First-principles data

Compound & Space group & Functional & Remark & Theoretical band gap [eV] & experimental value \\
\hline
C₁₁H₉N₅O & P2₁ & DFT-HSE06 & - & 4.0 & - \\
AgZn2Te3 & Cc & DFT-HSE06 & - & 0.0 & - \\
LiCeCuS₃ & P2₁/m & DFT-HSE06 & - & 1.1 & - \\
K₂PmSmS₄ & P2/m & r2SCAN+rVV10 & 4f levels left out & 2.5 & - \\
Ac2AlVO6 & C2/m & DFT-HSE06 & - & 2.7 & - \\
TaSb₃S₈ & R-3m & DFT-HSE06 & - & 0.0 & - \\
livingstonite (HgSb₄S₈) & - & DFT-HSE06 & - & 1.7 & band gap 1.68 eV \\
BiSF & P3m1 & DFT-HSE06 & - & 2.1 & - \\
CoPtO₄ & Fdd2 & DFT-HSE06 & - & 0.0 & - \\
Cd₃In₂S₆ & R3 & DFT-HSE06 & - & 2.3 & - \\
Y₃FeC₃ & Cmcm & DFT-r2SCAN & - & 0.0 & - \\
α-trizinc diphosphate & C2/c & GW (G₀W₀@r2SCAN) & - & 6.9 & - \\
LiAgPu2S4 & P2/m & DFT-r2SCAN & - & 0.4 & - \\
Sr₂TeO₅ & Cmcm & DFT-HSE06 & - & 4.0 & - \\
orthorhombic perovskite NaOsO₃ & - & DFT-HSE06 & - & 1.7 & band gap 0.1 eV (extrapolated to 0 K, by optical conductivity) \\
K₄Np₃VTe₈ & R-3m & r2SCAN+rVV10 & - & 0.0 & - \\